DFT results

We ran r²SCAN on β-potassium bismuth sulfide and found that its unit-cell parameter a is 4.128 Å and its lattice parameter c is 22.19 Å. When it is measured, a = 4.12, c = 22.09 Å (single crystal, single-crystal X-ray diffraction).